Simulation summary

| Formula | Symmetry | Case | measured | Method | Remark | Result |
|---|---|---|---|---|---|---|
| NaP15 | P-1 | interstitial H | - | r²SCAN+rVV10 with HSE06 band edges | - | zero-phonon transition energy for electron capture by the q = 0 defect 1.06 eV; Franck–Condon shift for electron capture at charge 0 0.95 eV |
| Ga2SbP | I-42d | P vacancy, in the growth that favours it most | - | r²SCAN with HSE06 band edges | - | defect formation energy ΔH_D,q (q = +3, E_F = E_V) 2.14 eV; defect formation energy ΔH_D,q (q = +2, E_F = E_V) 2.07 eV; defect formation energy ΔH_D,q (q = +1, E_F = E_V) 1.71 eV; defect formation energy ΔH_D,q (q = 0, E_F = E_V) 2.39 eV; defect formation energy ΔH_D,q (q = -1, E_F = E_V) 2.55 eV; defect formation energy ΔH_D,q (q = -2, E_F = E_V) 3.96 eV |
| TiC | Fm-3m | Ga migration by the vacancy mechanism, rock-salt, on Ti's site, paired with a vacancy of Ti | - | r2SCAN meta-GGA | The search reached its limit of time before it had tried every likely hop, so a lower path is likelier than usual; In r2SCAN the search met a form with two or more host atoms on other elements' sites, 3.9 eV under the path's top; The C atoms round a vacancy of Ti can bond to each other in many ways, of which a search meets only some | three-dimensional migration energy 7.01 eV |
| Cu2Si0.25Ge0.75Se3 | Cc | random substitutional alloy | - | HSE06 hybrid DFT | - | computed electronic band gap 0.62 eV |
| monoclinic hafnium oxide | - | Al_Hf-Ca_Hf associate | - | PBE0 | the host may rearrange around Al_Hf–Ca_Hf(-1); the host may rearrange around Ca_Hf(0) | complex binding energy ((Al_Hf–Ca_Hf)⁻ formed from Al_Hf⁻ + Ca_Hf⁰, isolated defects minus complex) 1.34 eV |
| SrYScTe4 (strontium yttrium scandium telluride) | P2/m | (001) surface plane, a half-occupied layer of Sr termination above 2 Te, from the bulk band edges | - | HSE06 hybrid DFT | - | VBM depth below vacuum 2.75 eV |
| Ba4In2Te2S5 | P4/mbm | (101) surface plane, Ba termination above Te, from the bulk band edges | - | r²SCAN+rVV10 | - | VBM depth below vacuum 4.26 eV |
| A-type lanthanum oxide | - | N_O-N_O associate | - | PBE0 | a level of N_O–N_O may be missing | (3+/2+) triple donor level above the valence band 2.77 eV; (2+/2-) transition level above the valence band 3.40 eV |
| Nb-Rh compound NbRh | P2/m | (100) surface plane, Rh termination above NbRh and, on the other side, NbRh termination above Nb | - | r2SCAN meta-GGA | - | mean surface energy γ 2.40 J/m2; isotropic part of the mean tensile surface stress 2.4 N/m |
| Hf-Ag compound Hf2Ag | I4/mmm | (001) surface plane, Ag termination above Hf | - | r2SCAN meta-GGA | - | work function Φ 3.83 eV |
| Ca19Ag8N7 | Fm-3m | - | volume 23.57 Å³/atom (diffraction) | r2SCAN meta-GGA | - | volume 22.3 Å^3/atom |
| VO(S2O7)(SO4) | P-1 | (010) surface, ending in O over 4 O | - | r²SCAN+rVV10 | - | surface formation energy 0.22 J/m2 |
| Li8SiO6 | P63cm | (11-20) surface, ending in O over 3 Li (out of Li3O) and Li2O2, from the bulk band edges | - | HSE06 hybrid DFT | - | conduction band minimum below the vacuum level -0.36 eV |
| LiSmGe (lithium samarium germanide) | P-62m | (10-10) surface plane, Sm termination above Ge | - | r2SCAN meta-GGA | - | direction-averaged surface stress (tensile positive) 0.2 N/m |
| Ag2HgI4 | P-42m | interstitial Ag | - | r²SCAN+rVV10 with HSE06 band edges | - | unpaired electron count at charge +1 0.00; unpaired electron count at charge 0 1; unpaired electron count at charge -1 0.00 |
| Ge3SeS2 | P21/m | N_S, site 2e at 0.95 0.25 0.61, in the growth that favours it most | - | r²SCAN+rVV10 with HSE06 band edges | - | E_form (E_F at midgap) 1.07 eV |